[HSEsol] MnZnSe2 (manganese zinc selenide) (space group P-4m2) (remark: not the ground state): largest spin moment on one atom = 4.518 μB
[HSE06] FeC2N2S2 (space group C2/m), +1.5% uniaxial strain along [100], other dimensions held (remark: not the ground state): largest spin moment on one atom = 3.483 μB; vs experimental value: unstrained FeC2N2S2 (C2/m): ordered moment 4.95 μB (for Fe, 10 K, neutron powder diffraction)
[PBEsol] NbVBr6 (space group I4/mmm) (remark: doubtful): largest spin moment on one atom = 2.220 μB
[MS-B86bl] spinel nickel germanate, at 8 GPa: largest spin moment on one atom = 1.648 μB; vs experimental value: Ni2GeO4 (cubic, Fd-3m) at ambient pressure: ordered moment 2.2 μB (for Ni, 4.2 K)
[r2SCAN+rVV10] ilmenite-type manganese metastannate (space group R-3) (remark: not the ground state): largest spin moment on one atom = 4.340 μB
[r2SCAN+rVV10] CaFeOS (space group P21), +2.4% biaxial strain in the (100) plane: largest spin moment on one atom = 3.236 μB
[LDA] Ca2NiN2 (calcium nickel nitride) (space group I4/mmm): largest spin moment on one atom = 0.857 μB
[HSE06] 2H-vanadium ditelluride: largest spin moment on one atom = 1.493 μB
[PBEsol] Rb2LiMoF6 (rubidium lithium molybdenum fluoride) (space group Fm-3m), on the lattice of K2LiMoF6: largest spin moment on one atom = 1.870 μB
[LDA] ZnMn3Te4 (zinc manganese telluride) (space group R3m) (remark: not the ground state): largest spin moment on one atom = 4.212 μB
[HSE06] BBa2O6Ru (space group Fm-3m) (remark: not the ground state): largest spin moment on one atom = 1.702 μB
[PBEsol+SOC] Ca2FeO3 (space group Immm) (remark: not the ground state): largest spin moment on one atom = 3.488 μB, largest orbital moment on one atom, in size = 0.057 μB
[PBEsol] GdScO3 (space group Pnma), -1% uniaxial strain along [001]: largest spin moment on one atom = 6.848 μB, energy relative to the unstrained cell = 0.825 meV/atom, uniaxial stress, positive in tension = -2.123 GPa
[PBEsol+SOC] CaRuO4 (calcium ruthenium oxide) (space group I4_1/a), +0.5% biaxial strain in the (001) plane: largest spin moment on one atom = 0.968 μB, largest orbital moment on one atom, in size = 0.052 μB
[HSEsol] TaWV2S8 (tantalum tungsten vanadium sulfide) (space group Pmm2), +1.6% biaxial strain in the (010) plane: largest spin moment on one atom = 1.468 μB
[HSEsol] O6RuSrTe (space group P312), -2.4% uniaxial strain along [0001], other dimensions held: largest spin moment on one atom = 1.559 μB